Crystal  Space group  System  Theory  Result  experimental value
Pt2 Sn1 Tm1  Fm-3m, #225  -  DFT-PBE  incompressibility 126 GPa  -
B2 Co2 Gd1  I4/mmm, #139  -  DFT-r2SCAN  ρ_calc 8.21 g/cc; E_hull (compound itself excluded from the hull) -82 meV per atom; cohesive energy 5.66 eV atom⁻¹; DOS at E_F 0.33 per eV per atom  -
H1 P2 Rb3 Zn1  Cm, #8  -  DFT-r2SCAN  theoretical energy band gap 1.48 eV  -
La3 N5 W1  I4/mcm, #140  -  DFT-r2SCAN  net magnetization 0.00 μB per atom  -
Au1 Co1 O2  R-3m, #166  NSP calculation  r²SCAN+U  V/N 11.0 Å³ per atom  -
Mn4 Na1 O8  C2/m, #12  -  r²SCAN+U+rVV10  formation energy -1.89 eV atom⁻¹  -
Cr2 In1 O4  Fd-3m, #227  double counting: following, kelvin: 600  PBEsol+DMFT at 600 K  smaller of the magnetic-ion shares of the valence and conduction band edge states in DMFT, taken as 0 when no gap exists or a wide band sets it 0.0 %; average long-lived magnetic moment of the Cr atoms from DMFT 3.0 μ_B  -
La1 Na1 Ni2 O6  P3m1, #156  -  DFT-r2SCAN  ρ_calc 5.39 g/cc; E_hull (compound itself excluded from the hull) 46 meV per atom; cohesive energy 4.91 eV atom⁻¹  -
Cr1 Mn1 Mo1 O6  C2/m, #12  -  DFT-r2SCAN  net magnetization 0.00 μB per atom  -
Ce3Sn  Pm-3m  -  DFT-r2SCAN  formation energy -0.52 eV atom⁻¹  -
MnFeSe2  P-4m2  -  DFT-r2SCAN  V/N 23.6 Å³ per atom  -
F6 Ni1 Pd1  R-3, #148  -  DFT-HSE06  theoretical E_g (direct) 3.21 eV  -
Al1 Ni1  P2₁3, #198  -  DFT-r2SCAN  net magnetization 0.00 μB per atom  -
Ge2 Hg3 Te8 Tl2  P222, #16  -  r²SCAN+rVV10  shear modulus μ 12 GPa; Young's modulus of elasticity 32 GPa  -
cubic perovskite KNiF₃  -  -  r²SCAN+rVV10  highest magnetic moment on any atom 1.68 μ_B; saturation magnetisation μ_0M_s 0.00 T; magnetic energy difference ΔE = E_other − E_FM (lowest-energy other order) -120 meV per magnetic atom  ordered moment = 2.2 μB (cubic, for Ni, 4.2 K)
Ag1 Au1 Cs1 Sb1  P3₂12, #153  -  DFT-HSE06  V/N 46.4 Å³ per atom  -
Pb1 Pd2 Y2  P4/mbm, #127  -  DFT-PBE  V/N 22.9 Å³ per atom  volume = 21.95 Å³/atom (diffraction)
K2C2  I41/acd  -  DFT-r2SCAN  ρ_calc 1.61 g/cc; E_hull (compound itself excluded from the hull) 164 meV per atom; cohesive energy 4.10 eV atom⁻¹  density = 1.62 g/cm³ (X-ray)
Cd1 O6 Te1 Ti1  P6₃22, #182  -  DFT-r2SCAN  V/N 12.6 Å³ per atom  -
Sr2SbI  R3m  -  DFT-HSE06  theoretical E_g (direct) 1.94 eV  -
Hf2Nb2N3  R-3m  -  DFT-r2SCAN  ρ_calc 11.04 g/cc; cohesive energy 7.16 eV atom⁻¹; DOS at E_F 0.42 per eV per atom  -
quadruple perovskite Cu₃Mn₄ThO₁₂  -  -  DFT-r2SCAN  highest magnetic moment on any atom 2.95 μ_B; saturation magnetisation μ_0M_s 0.65 T; abs(P(E_F)) 100 %  saturation moment per atom = 0.645 μB (distorted perovskite, NaMn7O12 type, 4.2 K, magnetisation isotherms)
Fe10 H9 Si10 Zr10  P-4, #81  neutral missing H atom (v_H)  DFT-r2SCAN  formation energy of a vacancy of the most electronegative species 0.10 eV; net magnetic moment of the vacancy supercell relative to the pristine supercell 0.00 μ_B  -
Mg8Mn3O11  R-3m  -  r²SCAN+U  formation energy -2.74 eV atom⁻¹  -